V2Nb3CN4 (space group Amm2), under biaxial strain of +4.5% in the (010) plane
functional: PBEsol
volume: 11 Å³ per atom

orthorhombic nickel monosilicide (space group Pnma)
functional: r2SCAN
volume: 12 Å³ per atom
expt.: volume 12.10 Å³/atom (diffraction)

CaCuV4O12 (space group P-1)
functional: PBE
volume: 14 Å³ per atom

A-type scandium(III) oxide
functional: PBE
volume: 11 Å³ per atom
expt.: Sc2O3 (Ia-3): volume 11.89 Å³/atom (296 K, diffraction)

ScAlO3 (space group R3c), +3% biaxial strain in the (0001) plane
functional: PBE
volume: 10 Å³ per atom
expt.: unstrained ScAlO3 (Pnma): volume 9.30 Å³/atom (283 K, diffraction)

HZO (space group P21)
functional: CHGNet 0.3.0 (machine-learned potential)
volume: 12 Å³ per atom

Sn2SrCaO6 (space group Amm2)
functional: MACE-MPA-0 (machine-learned potential)
volume: 14 Å³ per atom

CdSnSbBi (space group R3m), under biaxial strain of +0.75% in the (0001) plane
functional: PBEsol
volume: 36 Å³ per atom